| Crystal | Space group | Case | Method | Remark | Result | experiment |
|---|---|---|---|---|---|---|
| tetragonal ordered W$_{0.5}$Mo$_{0.5}$O$_3$ | #90 | - | DFT-PBEsol | - | volume 13.5 Å³ per atom | - |
| MnAg | Pm-3m | - | DFT (r2SCAN) | not the ground state | density of states within about 0.2 eV of the Fermi level 0.453 states/eV per atom; mean Fermi velocity 8.475 10⁵ m/s; spin polarisation near the Fermi level -35.38 %; largest spin moment on one atom 4.219 μB | - |
| monoclinic NbNi$_5$O$_8$ | #12 | - | PBE+U | - | energy of formation -1.58 eV per atom | - |
| rhombohedral ordered Mg$_{0.5}$Zn$_{0.5}$Se | #160 | - | DFT-PBE | - | volume 25.2 Å³ per atom | - |
| rhombohedral gadolinium manganite | #167 | - | DFT-PBE | not the ground state | largest spin moment on one atom 6.804 μB | - |
| Sr2MgWO6 | I4/m | +1% uniaxial strain along [001], other dimensions held | SevenNet-l3i5 (machine-learned potential) | - | energy relative to the unstrained cell 0.829 meV/atom; uniaxial stress, positive in tension 2.015 GPa | - |
| MoSe$_8$TiZr$_2$ | - | ultrathin sheet | DFT-PBE | - | calculated band gap 0.00 eV | - |
| Hf2NbTi3C6 | C2/m | -1.2% biaxial strain in the (001) plane | WC | - | density of states within about 0.4 eV of the Fermi level 0.214 states/eV per atom | - |
| arsenous iodide | - | ultrathin sheet, under an in-plane biaxial strain of +1% | HSE06@PBE | - | ionization potential 6.56 eV | - |
| orthorhombic NiPdSi$_2$ | #26 | - | DFT (r2SCAN) | - | density of states within about 0.2 eV of the Fermi level 0.259 states/eV per atom | - |
| rhombohedral ordered HgSe$_{0.5}$Te$_{0.5}$ | #160 | under uniaxial strain of -2% in the [0001] direction | Stillinger-Weber (force field) | - | volume 30.6 Å³ per atom | - |
| SnS2 | P42/mnm | - | PET-OMAD-S+D3(BJ) (machine-learned potential) | - | volume 22.5 Å³ per atom | - |
| hexagonal Pt$_6$Si$_6$Zr | #191 | - | MACE-MPA-0 (machine-learned potential) | without LO-TO splitting | top optical phonon 400 cm⁻¹ | - |
| cubic Be$_4$PdZn | #216 | - | PET-OMat-S (machine-learned potential) | - | shear modulus (Hill average) 108.5 GPa; Young's modulus (Hill average) 259.4 GPa; elastic constant C11 283.4 GPa; elastic constant C12 70.89 GPa; elastic constant C44 110.0 GPa | - |
| MnFeCo3Pt3 | R-3m | - | DFT-PBE | - | net moment 1.47 μB per atom | - |
| tetragonal CuGa$_2$Pt | #123 | - | PET-OMat-S (machine-learned potential) | without LO-TO splitting | top optical phonon 222 cm⁻¹ | - |
| trigonal elemental selenium | #152 | - | PBE+D4+SOC | - | lowest optical phonon at the zone centre (negative if imaginary) 125.5 cm⁻¹ | - |
| LaYO3 | P3m1 | - | LDA (VWN) | - | calculated band gap 3.90 eV | - |
| monoclinic zirconium orthogermanate | #14 | - | DFT (r2SCAN) | doubtful: the result may have an error that comes from the set-up or the analysis | mean electron mass 0.81 electron masses | - |
| monoclinic Ga$_6$Se$_7$ | #11 | at 8 GPa | DFT (LDA) | - | volume 18.5 Å³ per atom | - |
| monoclinic Cu$_2$GaInO$_4$ | #10 | - | DFT-PBEsol | - | bulk modulus 148 GPa | - |
| TlH | Fm-3m | - | DFT-PBE | - | volume 19.1 Å³ per atom | - |
| trigonal IrRu$_3$ | #164 | under biaxial strain of +2% in the (11$\bar{2}$0) plane, other dimensions fixed | DFT (r2SCAN) | - | mean distance to the nearest neighbour 2.680 Å; shortest distance from Ir to its first shell of neighbours 2.711 Å; longest distance from Ir to its first shell of neighbours 2.822 Å | - |
| cubic GaHfZr$_2$ | #225 | - | DFT-PBE | - | lattice constant a 6.901 Å; density 8.704 g/cm³; mean distance to the nearest neighbour 2.988 Å | - |
| hexagonal chromium disilicide | #181 | under uniaxial strain of +1.2% in the [0001] direction | PET-OMat-S+D3(BJ) (machine-learned potential) | without LO-TO splitting | top optical phonon 480 cm⁻¹ | CrSi2 (P6222): highest zone-centre phonon 456 cm⁻¹ (the highest Raman-active mode, at 295 K, by Raman spectroscopy, on a single crystal) |
| monoclinic Co$_3$GeNiSi$_3$ | #6 | - | DFT (r2SCAN) | - | density of states within about 0.2 eV of the Fermi level 0.364 states/eV per atom | - |
| rhombohedral STe$_2$Zr$_3$ | #155 | (0001) biaxial strain, ε = -0.8% | PET-OMat-S (machine-learned potential) | - | lowest optical phonon at the zone centre (negative if imaginary) 110.2 cm⁻¹ | - |
| MoSSe | - | sheet | DFT-PBEsol | - | ionization potential 5.61 eV | - |
| Pt2BC2 | I4/mmm | - | DFT-PBEsol | - | density 13.67 g/cm³; lattice constant a 3.210 Å; mean distance from the Pt site to its 5 nearest neighbours 2.242 Å | - |
| indium aluminum gallium antimonide (In4AlGaSb6) | P3m1 | -1.6% (0001) biaxial strain | DFT-PBE | - | mean in-plane stress, positive in tension -1.436 GPa | - |
| monoclinic HfN$_6$Zr$_5$ | #10 | under biaxial strain of +2.4% in the (001) plane, other dimensions fixed | DFT (r2SCAN) | - | density of states within about 0.4 eV of the Fermi level 0.323 states/eV per atom | - |
| trigonal CNNb$_2$ | #164 | (0001) biaxial strain, ε = -1% | DFT-PBEsol | - | strain normal to the (0001) plane 0.595 % | - |